Calculated properties

According to r2SCAN meta-GGA, NiAlP in F-43m (remark: without LO-TO splitting) has a highest optical phonon frequency at Γ of 321 cm-1.

At the GGA-PBEsol level, LaYGaZn in F-43m shows a mean atomic volume of 23.8 Å3/atom.

At the AM05 level, spinel Hf3N4 shows a calculated Eg (direct) of 0.948 eV. As measured, Hf3N4 (I-43d) has a band gap of 1.8 eV (at an unstated temperature, by x-ray absorption and emission).

According to r2SCAN meta-GGA, ordered Sr0.75Ba0.25S in Cmmm has a harmonic mean of the directional hole effective masses of 0.578 mₑ.

At the GGA-PBEsol level, K2SnSe3 in P-1 (under biaxial strain of -1.5% in the (001) plane) shows a static k value of 8.9.

At the LDA (VWN) level, CrIr3 in Pm-3m (under biaxial strain of -1.5% in the (110) plane) shows an electronic density of states near the Fermi level (within about 0.2 eV) of 0.742 states/eV per atom, an average electron speed at the Fermi level of 5.432 10⁵ m/s, a spin polarization ratio near the Fermi energy of 37.98 % and a largest local magnetic moment (spin contribution) of 1.422 μB.

According to PBEsol0, HfCl4 in I-42m has a calculated bandgap of 7.05 eV.

At the vdW-DF-C09 level, SnTe in Cmc21 (remark: doubtful: it includes the strain energy of another functional's geometry) shows a ΔEf of -0.30 eV per atom. In the lab, SnTe (Fm-3m) shows a formation enthalpy of -59.4 kJ/mol.

At the HISS level, KLiMg3O4 in Cm shows a calculated bandgap of 6.11 eV.

At the PET-OMat-S (machine-learned potential) level, ordered Cd0.75Hg0.25TlCl in I-42m shows a mean atomic volume of 32.0 Å3/atom.

At the r²SCAN+D4 level, CdIn2SiO6 in R3 (under biaxial strain of +2.25% in the (0001) plane) shows a calculated bandgap of 1.82 eV.

According to BEEF-vdW, D022 TiAl3 in I4/mmm has a ΔEf of -0.41 eV per atom. Experiment gives it a formation enthalpy of -148 kJ/mol, or -0.383 eV per atom (at 298 K, by direct reaction calorimetry).

According to optB88-vdW, ordered HgS0.4Te0.6 in Imm2 (remark: doubtful: it includes the strain energy of another functional's geometry) has a ΔEf of -0.10 eV per atom.

At the GGA-PBEsol level, WPt5 in P-62m (under uniaxial strain of +3% in the [1-100] direction) shows an electronic density of states near the Fermi level (within about 0.2 eV) of 1.070 states/eV per atom, an E(ε) − E(0) of 10.51 meV per atom and a uniaxial normal stress (compression negative) of 6.926 GPa.

At the DD-RSH-CAM level, CaSbS2Br in C2/m shows a calculated Eg (direct) of 2.697 eV.

At the optB88-vdW level, ordered Ge0.5Si2Sn0.5C2 in I-4 (+1.5% [001] uniaxial strain, lateral dimensions fixed) shows a calculated bandgap of 1.19 eV.